First-principles data

According to DFT-PBE, La3Ta2N6 (I4/mmm) has an average volume per atom of 15 Å³ per atom. Experiment gives it a volume of 15.38 Å³/atom (293 K, diffraction).
At the DFT-PBE level, Cu2La5O10 (I4/mmm) shows a heat of formation of -2.6 eV atom⁻¹.
According to DFT-r2SCAN, Co3O8V3 (R-3m) has a total magnetic moment per atom of 0.0 Bohr magnetons per atom.
At the DFT-r2SCAN level, Pb2TiVO6 (I4mm) shows a heat of formation of -2.3 eV atom⁻¹.